DFT results

Compound	Space group	Case	Functional	Remark	Result	measured
InGa₂Al₃N₆	No. 156	-	PBE0	-	calculated lowest direct band-gap energy E_dir 3.123 eV	-
NaCl-type CsCl	-	at 4 GPa	LAK	-	volume per atom 36.3 Å3/atom	CsCl (Fm-3m) at ambient pressure: volume 43.24 Å³/atom (diffraction)
ordered Ta₀.₅Nb₀.₅P	No. 166	-	r²SCAN	-	calculated band gap 0.00 eV	-
ZnGa₂Te₄	No. 39	-	PBE+D3	-	volume per atom 30.3 Å3/atom	-
PdAu₂In₃	No. 65	-	PET-OMAD-S (machine-learned potential)	doubtful: it relaxed to a cell whose proportions differ from the given one's by over 8%	formation energy -0.21 eV atom⁻¹	-
ZrPtNiSi₂	No. 119	-	GGA-PBE	-	formation energy -0.85 eV atom⁻¹	-
cubic SrVO₃	-	+0.5% biaxial strain in the (111) plane	SevenNet-0 (machine-learned potential)	-	E_strained − E_unstrained 0.438 meV/atom; average in-plane stress (tensile positive) 1.173 GPa	-
Ga₃P₂As	No. 44	-	r2SCAN+D3(BJ)	-	volume per atom 21.0 Å3/atom	-
K2PtC2	P-3m1	-	GGA-PBEsol	doubtful	ε(0) 14.6	-
alpha-Hg₂MoO₄	-	-	rev-vdW-DF2	-	formation energy -1.38 eV atom⁻¹	-
CuAu-type In₀.₅Ga₀.₅P	-	-	GGA-PBE	-	lattice parameter a 4.041 Å; lattice parameter c 5.765 Å; volumetric mass density 4.347 g cm⁻³; average nearest-neighbour interatomic distance 2.449 Å; shortest Ga nearest-neighbour distance 2.415 Å; longest Ga bond length in the first coordination shell 2.415 Å	-
InGaO₃	No. 148	+0.8% uniaxial strain along [0001]	HSE06+D3(BJ)	-	calculated lowest direct band-gap energy E_dir 3.555 eV	unstrained InGaO3 (β-Ga2O3 type, C2/m): band gap 3.3 eV (approximate)
Sr₂CrHfO₆	No. 225	-	r2SCAN+rVV10	-	calculated band gap 0.00 eV	-
CdRuP₂	No. 160	-	GGA-PBEsol	-	volume per atom 20.3 Å3/atom	-
ordered WSe₁.₅Te₀.₅	-	2D slab, +2.25% uniaxial strain in its plane, at right angles to a shortest lattice vector	GGA-PBE	-	calculated lowest direct band-gap energy E_dir 1.293 eV	-
BaScInSi₂	No. 65	-	GGA-PBE	-	average DOS within approximately ±0.2 eV of the Fermi level 0.506 states/eV per atom	-